DFT results

* Na2ScInS4 (space group P2/m): HSE06 calculated smallest valence-to-conduction band separation at the same k-point 2.68 eV, calculated band gap with SOC 2.32 eV
* B3 BeTe: HSE06 calculated smallest valence-to-conduction band separation at the same k-point 4.48 eV [experiment: smallest direct gap = 4.1 eV (298 K)]
* SrPt (space group Fm-3m): HSE06 calculated smallest valence-to-conduction band separation at the same k-point 0.41 eV, calculated band gap with SOC 0.25 eV
* GaAlO3 (space group C2/m): HSE06 calculated smallest valence-to-conduction band separation at the same k-point 5.25 eV [experiment: GaAlO3 (alloy, R-3c): band gap = 6.45 eV (film, XPS energy-loss onset)]
* Mg3WN4 (space group Pnma): r2SCAN calculated smallest valence-to-conduction band separation at the same k-point 3.71 eV, calculated band gap with SOC 3.70 eV
* RbSbTeSe (space group R3m): r2SCAN+rVV10 calculated smallest valence-to-conduction band separation at the same k-point 1.52 eV
* AgMgZnAlTe4 (space group Pc): HSE06 calculated smallest valence-to-conduction band separation at the same k-point 2.52 eV, calculated band gap with SOC 2.27 eV
* CaAs2O6 (space group P63/mcm): HSE06 calculated smallest valence-to-conduction band separation at the same k-point 5.95 eV
* Bi2O3 (space group P4/nmm): HSE06+D3 calculated smallest valence-to-conduction band separation at the same k-point 1.51 eV, calculated band gap with SOC 1.00 eV, volumetric mass density 9.68 g/cm³, energy relative to the most stable decomposition products 118 meV/atom [experiment: Bi2O3 (P21/c): band gap = 2.8 eV (approximate); Bi2O3 (α (bismite), P21/c): density = 9.371 g/cm³ (X-ray); Bi2O3 (β, tetragonal, P-421c): band gap = 2.58 eV]
* RbKSi4O9 (space group R3): HSE06 calculated smallest valence-to-conduction band separation at the same k-point 5.70 eV
* ZnO (space group I-43d): HSE06 calculated smallest valence-to-conduction band separation at the same k-point 2.14 eV, volumetric mass density 5.91 g/cm³, energy relative to the most stable decomposition products 157 meV/atom [experiment: ZnO (P63mc): band gap = 3.4 eV (298 K), density = 5.61 g/cm³ (theoretical density)]
* Ga2Al7As9 (space group P63cm): HSEsol calculated smallest valence-to-conduction band separation at the same k-point 2.18 eV, calculated band gap with SOC 2.06 eV, volumetric mass density 4.12 g/cm³, energy relative to the most stable decomposition products 3 meV/atom